Calculated properties

TaPt (Cmcm), (110)-oriented surface, 10.8 Å film
functional: DFT (PBEsol)
N(E) within ~0.2 eV of EF: 1.009 states/eV per atom

Lu4S5O3 (Cm)
functional: r2SCAN meta-GGA
hole effective mass mh* harmonically averaged over directions: 1.102 mₑ
G_Hill: 31.28 GPa
modulus of elasticity (Hill average): 83.81 GPa
Poisson's ratio νH in the Hill approximation: 0.340
vL (polycrystal): 4.394 km/s
transverse wave speed cT in a polycrystalline solid: 2.164 km/s

CaMnRuSi2 (I-4m2), (100) surface, 7.9 Å film
functional: HISS
N(E) within ~0.2 eV of EF: 0.337 states/eV per atom
spin polarization near the Fermi level: 2.82 %
maximum atom-resolved spin moment: 4.136 Bohr magnetons

ZrVO4 (P2/c)
functional: r2SCAN meta-GGA
cell length a: 4.859 angstrom
cell parameter along the b axis: 5.153 angstrom
c-axis length: 5.020 angstrom

TiMoAl6 (P4/mmm), neutral N_{i}, 32-atom cell, from the pure elements
functional: DFT (PBEsol)
defect formation energy: -0.33 eV

Sr2HfS4 (Pbam)
functional: DFT (PBEsol)
hole effective mass mh* harmonically averaged over directions: 0.561 mₑ
G_Hill: 31.26 GPa
modulus of elasticity (Hill average): 79.34 GPa
Poisson's ratio νH in the Hill approximation: 0.269
vL (polycrystal): 4.565 km/s

Y2Pt6Si (C2/m), (100)-oriented surface, 9.3 Å film
functional: r2SCAN+SOC
N(E) within ~0.2 eV of EF: 0.491 states/eV per atom

Sr2Zr3O8 (C2/m), (110)-oriented surface, 11.2 Å film
functional: DFT (PBEsol)
CBM depth below vacuum: 1.82 eV

Rh5Cu (C2/m), (110)-oriented surface, 10.2 Å film
functional: AM05
work function Φ: 4.42 eV

Zr6PdTe2 (P-62m), (10-10)-oriented surface, 6.7 Å film
functional: DFT (PBEsol)
surface formation energy: 1.44 J/m²

Ba3InSe4Cl (I4/mcm), neutral Li interstitial, 36-atom cell
functional: r2SCAN+D4
total spin moment per cell: 1 Bohr magnetons
maximum atom-resolved spin moment: 0.171 Bohr magnetons

Mo2Ir5Pt (Amm2), W_{Mo} (site 2 of 2), 1 in 8
functional: GAM
remark: doubtful: it includes the strain energy of another functional's geometry
energy of substitution: -0.02 eV

Heusler Rh2CuSn
functional: v2-sregTM
calculated energy gap: 0.00 eV

CaSnO3 (Cmcm), (110) surface, 6.0 Å film
functional: r2SCAN+D3(BJ)-ATM
VBM depth below vacuum: 5.31 eV
lab value: CaSnO3 (Pnma): ionisation energy 8.207 eV (film, 17 nm, in situ UPS)

PbZn2CdSSe3 (Pmm2)
functional: r2SCAN meta-GGA
hole effective mass mh* harmonically averaged over directions: 0.688 mₑ

wurtzite ZnS (P63mc), Na substituting for Zn, 1 in 18
functional: HSE06 hybrid DFT
calculated width of the largest electronic gap close to EF: 3.323 eV
calculated gap between the highest occupied and lowest unoccupied levels: 0.000 eV
lab value: undoped ZnS (2H, P63mc): band gap 3.91 eV (2 K, gap at Gamma)

Li2NbO3 (C2/m), (010) surface, 8.8 Å film
functional: DFT (PBEsol)
VBM depth below vacuum: 4.13 eV

Pb3Sn3SeTe5 (P2/m), (110) surface, 7.7 Å film
functional: mBEEF
CBM depth below vacuum: 4.25 eV

SrPdF5 (C2/c), Au substituting for Pd, 16.7% Au
functional: DFT (PBEsol)
remark: doubtful: a missing or small moment may come from starting with too little spin, or none
total spin moment per cell: 1 Bohr magnetons
maximum atom-resolved spin moment: 0.598 Bohr magnetons

Co5Ga4Al (P4/mmm), (110)-oriented surface, 6.0 Å film
functional: r2SCAN meta-GGA
remark: doubtful: it includes the strain energy of another functional's geometry
surface formation energy: 1.85 J/m²

TaNi2Ga (Fm-3m)
functional: r2SCAN+rVV10
N(E) within ~0.2 eV of EF: 0.508 states/eV per atom
mean carrier speed at the Fermi energy: 3.923 10⁵ m/s

KLiPdCl6 (P312), (11-20)-oriented surface, 6.3 Å film
functional: HSE06 hybrid DFT
CBM depth below vacuum: 4.32 eV

Y4CoPd (C2/c), (010) surface, 13.1 Å film
functional: HSE06 hybrid DFT
calculated energy gap: 0.00 eV

CuCrO4 (Cmcm)
functional: DFT (PBEsol)
reflectance at 589 nm: 32.29 %
refractive index at 589 nm: 3.015
589 nm extinction coefficient: 1.300
refractive index at 193 nm: 1.083
193 nm extinction coefficient: 1.383

ZnIr2Te4 (I41/amd), In_{Zn}, 1 in 4
functional: r2SCAN meta-GGA
energy of substitution: 0.70 eV

Sc5RuPd4 (P4/mmm), (110) surface, 4.6 Å film
functional: r2SCAN+SOC
remark: doubtful: it includes the strain energy of another functional's geometry
surface formation energy: 1.42 J/m²

rutile-type RuO2, Re_{Ru}, 1 in 8
functional: DFT (PBEsol)
N(E) within ~0.4 eV of EF: 0.680 states/eV per atom
spin polarization near the Fermi level: 0.10 %
total spin moment per cell: 0.570 Bohr magnetons
maximum atom-resolved spin moment: 0.375 Bohr magnetons

YIrZn4 (F-43m), neutral Ir-on-Zn antisite, 24-atom cell, from the pure elements
functional: rev-vdW-DF2
remark: doubtful: it includes the strain energy of another functional's geometry
defect formation energy: 1.00 eV

La2AgSi3 (Fmmm), Lu substituting for La (next to 4 Ag and 8 Si), 1 in 8
functional: r2SCAN+SOC
remark: doubtful: it includes the strain energy of another functional's geometry
energy of substitution: 0.86 eV

Ba2FeTaO6 (P4/mmm), neutral O_{i}, 30-atom cell
functional: DFT (PBEsol)
remark: not the ground state
N(E) within ~0.4 eV of EF: 0.202 states/eV per atom
spin polarization near the Fermi level: -45.28 %
total spin moment per cell: 11.89 Bohr magnetons
maximum atom-resolved spin moment: 3.271 Bohr magnetons

Au4Si, film, in (110) orientation,, about 8 Å thick, with Ag for the outermost Au
functional: HISS+SOC
calculated energy gap: 0.00 eV

Pd2InGa (P4/mmm), (110) surface, 8.7 Å film
functional: r2SCAN meta-GGA
nearest-neighbor distance averaged over all atoms: 2.624 angstrom
geometric slab thickness excluding atomic radii: 6.921 angstrom
minimum atomic pair distance r_min: 2.509 angstrom